DFT results

## K₃NiS₃ (No. 12)
DFT-r2SCAN results
volume: 28 Å³ per atom

## CaLuMnGe2 (Cmcm)
DFT-r2SCAN results
volume: 21 Å³ per atom

## Cs3TaTe4 (I-43m)
DFT-PBE results
volume: 51 Å³ per atom

## BaPdSe₂ (No. 122)
DFT-PBE results
volume: 26 Å³ per atom

## V₃C₂ (No. 70)
DFT-r2SCAN results
volume: 10 Å³ per atom

## Cs₅Ni₂Au₃O₁₀ (No. 1)
r2SCAN+U results
volume: 25 Å³ per atom

## Cs₂TlCeI₆ (No. 225)
r2SCAN+U results
volume: 54 Å³ per atom

## KV₅S₈ (No. 8)
DFT-r2SCAN results
volume: 18 Å³ per atom

## Cs₂NaInP₂ (No. 72)
HSEsol results
volume: 30 Å³ per atom

## CaAgBi (No. 186)
DFT-r2SCAN results
volume: 27 Å³ per atom

## LiFe₂F₆ (No. 5)
r2SCAN+U results
volume: 11 Å³ per atom
experiment: LiFe2F6 (P42nm): volume 11.34 Å³/atom (diffraction)

## CeIr₂Sn₂ (No. 129)
DFT-r2SCAN results
volume: 22 Å³ per atom
experiment: volume 20.33 Å³/atom (diffraction)